Computed values

r²SCAN+D3(BJ) gives 1T-palladium diselenide in No. 164 a density of electronic states g(E) within roughly 0.2 eV on either side of the Fermi level of 0.374 states/eV per atom and a Fermi velocity averaged over the Fermi surface of 5.423 10⁵ m/s.
HSE06 predicts that 2H ε-gallium(II) selenide has a calculated largest eigenvalue gap in the neighborhood of the Fermi level of 1.837 eV and a calculated HOMO-LUMO gap of 1.837 eV. In the lab, it shows a band gap of 2.1 eV (layered bulk, photoluminescence).
PET-OMat-S (machine-learned potential) predicts that a Ta₃In₂Se₆(101̄1) slab in No. 155 (15.1 Å slab) has a surface energy γ of 0.7 J m-2.
r2SCAN predicts that a Pd₂Au₂Cu(110) slab in No. 12 (10.6 Å slab) has a work function φ of 4.9 eV.
revTPSS gives a germania(100) slab in No. 62 (4.8 Å slab) a CBM depth below vacuum of 4.4 eV.
PBEsol gives KLi₂LuSb₂ in No. 164 a hole effective mass (harmonic mean over directions) of 0.358 m_0, a Hill-averaged shear modulus GH of 21.47 GPa, an E_VRH of 51.25 GPa, an elastic stiffness constant C11 of 75.17 GPa and an elastic stiffness constant C12 of 8.32 GPa.
vdW-DF3-opt2 gives a TiNbSb(100) slab in No. 107 (7.0 Å slab) (remark: doubtful: it includes the strain energy of another functional's geometry) a surface energy γ of 2.0 J m-2.
r2SCAN predicts that a V_Mg⁰ center (site 2 of 5) in Mg₁₅Sb in No. 187 (cell size N_atoms = 48) has an average outward movement of the atoms coordinating the defect site of -0.027 Å and a maximum host-atom displacement of 0.044 Å.
HSE12s predicts that K₂HSBr in No. 11 has a calculated Eg of 4.6 eV.
mBEEF gives a Hf_Au center in TiAu₄ in No. 87 (6.25% Hf substitution) a density of electronic states g(E) within roughly 0.4 eV on either side of the Fermi level of 0.651 states/eV per atom.
PBEsol predicts that a La₃Ir₃Ga₂(110) slab in No. 63 (7.8 Å slab) has a density of electronic states g(E) within roughly 0.2 eV on either side of the Fermi level of 0.676 states/eV per atom.
PBEsol predicts that a neutral vanadium antisite on the Zr site in a sheet of Zr₂VSe₆ (cell size N_atoms = 36) has a density of electronic states g(E) within roughly 0.4 eV on either side of the Fermi level of 0.460 states/eV per atom, a spin polarization ratio near the Fermi energy of 63.64 %, a net spin magnetic moment per cell of 5.446 μB and a highest spin magnetic moment among all atomic sites of 1.155 μB.
OFR2 predicts that LaAgIn₅ in No. 123 has a density of electronic states g(E) within roughly 0.4 eV on either side of the Fermi level of 0.439 states/eV per atom.
HSE06 predicts that a Cs_Rb center (site 2 of 2) in Rb₂Po₃ in No. 9 (1 in every 12 substituted) (remark: doubtful: it includes the strain energy of another functional's geometry) has a ΔE_sub of -0.1 eV.
r2SCAN predicts that La substituting for Zr in ZrV2O7 in Pa-3 (1 in 4) has a ΔE_sub of 2.9 eV.
LDA predicts that Fe₆Co in No. 148 has a net magnetic moment μ of 2.2 μ_B/atom.
r2SCAN gives a HfZrMoZn(110) slab in No. 99 (9.5 Å slab) a surface energy γ of 2.0 J m-2.
optB86b-vdW gives ordered AgGaSe₀.₅Te₁.₅ in No. 5 a calculated largest eigenvalue gap in the neighborhood of the Fermi level of 0.245 eV and a calculated HOMO-LUMO gap of 0.245 eV.
HSE06 predicts that a neutral Al vacancy (site 2 of 2) in HfZr12Al3 in P4/mmm (32-atom cell, from the pure elements) (remark: doubtful: it includes the strain energy of another functional's geometry) has a formation energy of 3.8 eV.
r²SCAN+rVV10 predicts that a neutral Mn-on-Na antisite (site 1 of 3) in Na2MnSiSe4 in P-4 (32-atom cell) (remark: doubtful: the moment doesn't fit the electron count, so bands are partly filled on this k-mesh) has a net spin magnetic moment per cell of 4.3 μB and a highest spin magnetic moment among all atomic sites of 4.380 μB.
PET-MAD-S 1.6 (machine-learned potential) gives ordered Cs₂PbCl₂I₀.₅Br₁.₅ in No. 38 a V/N of 42 Å^3/atom.
MEAM (force field) gives the (110) surface of V8Co in I4/mmm (6.2 Å film) a surface energy γ of 2.6 J m-2.
r²SCAN+rVV10 predicts that a Sc₅SbTe₄(100) slab in No. 87 (9.2 Å slab) (remark: doubtful: it includes the strain energy of another functional's geometry) has a surface energy γ of 0.8 J m-2.
r2SCAN predicts that MgAg₂SiSSe₃ in No. 8 has a ΔEf of -0.6 eV/atom.
PBEsol predicts that LuBiO₄ in No. 13 (remark: doubtful) has a hole effective mass (harmonic mean over directions) of 1.086 m_0.
HSE06 gives Y substituting for Ti in L12 TiPt3 in Pm-3m (1 in 8) (remark: doubtful) a ΔE_sub of -0.8 eV.
BEEF-vdW predicts that a V_Ba⁰ center in Ba₂WAlO₆ in No. 139 (cell size N_atoms = 30) has a density of electronic states g(E) within roughly 0.4 eV on either side of the Fermi level of 0.356 states/eV per atom.
TM gives Mn₂FeInN in No. 123 a density of electronic states g(E) within roughly 0.4 eV on either side of the Fermi level of 0.728 states/eV per atom, a spin polarization ratio near the Fermi energy of -57.15 % and a highest spin magnetic moment among all atomic sites of 3.103 μB.
PBEsol gives Hf₅NbN₆ in No. 155 a bulk modulus B of 287 GPa.
LDA predicts that a Zn_In center in ordered AgInSe₁.₅Te₀.₅ in No. 5 (1 in every 8 substituted) (remark: doubtful: it includes the strain energy of another functional's geometry) has a ΔE_sub of 0.4 eV.
LDA predicts that ordered Mg₀.₆Zn₀.₄ in No. 71 has a V/N of 18 Å^3/atom.
HISS predicts that an isolated sheet of Bi₃InSb₂Te₉ (remark: doubtful) has a CBM depth below vacuum of 4.5 eV.